Computed values

1. lithium aluminate (I-42d): DFT (r2SCAN) volume 10 Å³ per atom [measured: LiAlO2 (P41212): volume 10.52 Å³/atom (diffraction)]
2. LaNi3 (R-3m): DFT (r2SCAN) volume 15 Å³ per atom [measured: volume 15.56 Å³/atom (diffraction)]
3. iron monosilicide (Pm-3m): DFT (r2SCAN) volume 10 Å³ per atom
4. 1T-platinum ditelluride: vdW-DF-cx volume 24 Å³ per atom [measured: volume 24.43 Å³/atom (diffraction)]
5. TbSeS (P21/c): DFT (r2SCAN) volume 22 Å³ per atom
6. sodium yttrium oxide (R-3m): DFT (r2SCAN) volume 14 Å³ per atom [measured: NaYO2 (C2/c): volume 13.62 Å³/atom (diffraction)]
7. Zr2Si2AsTe (P4/nmm): DFT (r2SCAN) volume 21 Å³ per atom
8. PbCu2O2 (C2/c): r²SCAN+rVV10 volume 15 Å³ per atom [measured: volume 15.08 Å³/atom (diffraction)]
9. AgSbF8 (P-1): r²SCAN+rVV10 volume 13 Å³ per atom
10. Ti2W (I4/mmm): DFT-PBE volume 17 Å³ per atom
11. TmBe3N3 (P63/mmc): DFT (r2SCAN) volume 9 Å³ per atom
12. YTh3N5 (P3m1): DFT (r2SCAN) volume 17 Å³ per atom
13. γ′-trinickel aluminide (Pm-3m), non-spin-polarized: DFT-PBE volume 11 Å³ per atom
14. ZrSn2S6 (P-31m): r²SCAN+rVV10 volume 23 Å³ per atom
15. LiZnGa9TeO18 (P3): DFT (r2SCAN) volume 10 Å³ per atom
16. PbSn(BO3)2 (R-3): DFT (r2SCAN) volume 12 Å³ per atom
17. NaLuO2 (R-3m): DFT (r2SCAN) volume 13 Å³ per atom
18. strontium magnesium niobate (P-3c1): DFT (r2SCAN) volume 13 Å³ per atom
19. antifluorite lithium telluride (Fm-3m): DFT (r2SCAN) volume 23 Å³ per atom [measured: volume 22.93 Å³/atom (diffraction)]
20. Ag11Sb (C2/m): DFT (r2SCAN) volume 18 Å³ per atom
21. TiMo2 (I4/mmm): DFT-PBE volume 16 Å³ per atom
22. CrB-type YSi (Cmcm): DFT (r2SCAN) volume 22 Å³ per atom
23. BaCu (R-3m): r²SCAN+rVV10 volume 35 Å³ per atom
24. magnesium arsenide (R32): DFT (r2SCAN) volume 24 Å³ per atom [measured: Mg3As2 (Pn-3m): volume 22.70 Å³/atom (diffraction)]